Simulation summary

With PET-OMat-S (machine-learned potential), we obtain for orthorhombic V5CdC2 (space group Immm) a K_0 of 180 GPa.
Calculations on orthorhombic ordered In0.8Ga0.2P0.2As0.8 (space group Imm2) with SevenNet-0 (machine-learned potential) yield a θ_D from the mean sound velocity of 219.4 K.
With MACE-MPA-0 (machine-learned potential), we obtain for orthorhombic Ga2BN3 (space group Imm2) (under 7.5 GPa) (remark: without LO-TO splitting) a maximum zone-center phonon frequency (no LO-TO splitting) of 883 cm-1.
Calculations on hexagonal SrCuSb (space group P6_3/mmc) with PET-MAD-S 1.6 (machine-learned potential) yield a formation energy from the elements of -0.84 eV per atom.
With GGA-PBEsol, we obtain for Pt2CuAl4 (space group I4/mmm) a DOS near E_F (about ±0.2 eV) of 0.309 states/eV per atom, a Hill-averaged shear modulus G_H of 60.69 GPa, a Young's modulus E in the Hill approximation of 157.4 GPa, a C11 of 239.2 GPa, a C13 of 92.55 GPa and a C33 of 205.5 GPa.
With PET-OMat-S (machine-learned potential), we obtain for keatite (SiO2) (space group P4_32_12) an average volume per atom of 14.5 Å³ per atom. As measured, it has a volume of 13.22 Å³/atom (293 K, diffraction).
Calculations on orthorhombic NbV2Si (space group Ama2) with PET-MAD-S 1.6 (machine-learned potential) yield a Hill-averaged shear modulus G_H of 80.55 GPa, a Young's modulus E in the Hill approximation of 209.2 GPa, a Poisson's ratio (Voigt–Reuss–Hill average) of 0.298, a polycrystalline longitudinal sound velocity of 6.524 km s⁻¹, a transverse elastic wave velocity in the polycrystal of 3.497 km s⁻¹ and a θ_D from the mean sound velocity of 481.9 K.
With r²SCAN, we obtain for monoclinic K2Ag3Br5 (space group C2/m) a formation energy from the elements of -1.15 eV per atom.
With GGA-PBEsol, we obtain for Ni4Cu3Zn (space group I4/mmm) (-0.8% biaxial strain in the (100) plane) an E(ε) − E(0) of 1.736 meV per atom and an average in-plane stress (tensile positive) of -3.132 GPa.
Calculations on tetragonal Ti2PtSiGe (space group I4/m) with r²SCAN yield a theoretical density of 8.557 g/cc, an avg. NN distance r_NN of 2.471 Å, a lattice constant a of 8.908 Å and a unit-cell parameter c of 7.661 Å.
With GGA-PBEsol, we obtain for B2 CoSi ((001) plane strained biaxially by -4.5%) a magnetization M of 0.18 μB per atom.
With rev-vdW-DF2, we obtain for Po2As2Se (space group R-3m) an average volume per atom of 27.9 Å³ per atom.
Calculations on orthorhombic C2N2S3 (space group Pnma) with HSE06+D3 yield a lattice constant a of 9.872 Å, a length of lattice vector b of 12.90 Å, a unit-cell parameter c of 4.499 Å, a theoretical density of 1.718 g/cc, an avg. NN distance r_NN of 1.435 Å and a shortest S nearest-neighbour distance of 1.678 Å. Experiment gives it a = 10.14, b = 12.82, c = 4.35 Å (diffraction, on the paper's own axes).
Calculations on monoclinic Lu2OS2 (space group P2_1/c) (under 2.5 GPa) with PET-MAD-S 1.6 (machine-learned potential) yield an average volume per atom of 17.7 Å³ per atom.
Calculations on D0a NbNi3 with r2SCAN+rVV10 yield a DOS near E_F (about ±0.2 eV) of 0.617 states/eV per atom.
Calculations on Mo3GaC2 (space group P63/mmc) with GGA-PBEsol yield a DOS near E_F (about ±0.4 eV) of 0.658 states/eV per atom.